DFT results

PET-OMAD-S (machine-learned potential) run on AsCaIn (P4/nmm) finished: V/N = 26.4 Å^3/atom
r2SCAN meta-GGA run on MgPb6S6Se2Zn (Imm2) finished: V/N = 25.2 Å^3/atom
HSE06 hybrid DFT run on Ag12AlGa5 (P-62m) finished: V/N = 17.0 Å^3/atom
SevenNet-l3i5 (machine-learned potential) run on HfMoZr6O16 (I222) finished: V/N = 14.7 Å^3/atom
GGA-PBEsol run on Ta2Ni3 (P4/nmm) finished: V/N = 13.3 Å^3/atom
MACE-MPA-0 (machine-learned potential) run on Co5Fe3Mn3Si5 (R3m) finished: V/N = 10.8 Å^3/atom
GGA-PBEsol run on Al4Ru5Ti (P4/mmm) finished: V/N = 13.4 Å^3/atom
r2SCAN meta-GGA run on As4Pt4Zr3 (I-42m) finished: V/N = 20.8 Å^3/atom
SevenNet-l3i5 (machine-learned potential) run on Pd2Yb (Fd-3m) finished: V/N = 18.8 Å^3/atom
r2SCAN meta-GGA run on Ir2La2PdZn (C2/m) finished: V/N = 19.3 Å^3/atom
vdW-DF2 run on Y2LuSc3Pd6 (Immm) finished: V/N = 21.1 Å^3/atom
r2SCAN+rVV10 run on AlAsIn3N3 (Pm) finished: V/N = 16.5 Å^3/atom
DFT-LDA run on BrCsFI (I4/mmm) finished: V/N = 32.7 Å^3/atom
r2SCAN+D3(BJ) run on Nb2S11SeTa2 (Pm) finished: V/N = 18.8 Å^3/atom
PET-OMat-S (machine-learned potential) run on CoPt3Si8Ti2W2 (C2/m) finished: V/N = 14.6 Å^3/atom
WC run on Cd2HgS4Zn (Amm2) finished: V/N = 23.2 Å^3/atom
PET-MAD-S 1.6 (machine-learned potential) run on zinc-blende beryllium polonide finished: V/N = 25.0 Å^3/atom
r2SCAN meta-GGA run on B2Ga (P6/mmm) finished: V/N = 9.4 Å^3/atom
EAM (force field) run on ordered Mo0.75W0.25Pt (Fmm2) finished: V/N = 16.2 Å^3/atom
GGA-PBEsol run on HfZr5VSb2 (Amm2) finished: V/N = 21.0 Å^3/atom
GGA-PBEsol run on AuY (P2_1/m) finished: V/N = 23.0 Å^3/atom; vs experiment: AuY (Pm-3m): volume 22.54 Å³/atom (diffraction)
r2SCAN+D3(BJ)-ATM run on Ag2GeSSe2 (Cmc2_1) finished: V/N = 24.0 Å^3/atom
r2SCAN meta-GGA run on wurtzite aluminium antimonide finished: V/N = 29.6 Å^3/atom; vs experiment: AlSb (F-43m): volume 28.86 Å³/atom (diffraction)
GGA-PBEsol run on FeIrTa3V3 (R3) finished: V/N = 14.5 Å^3/atom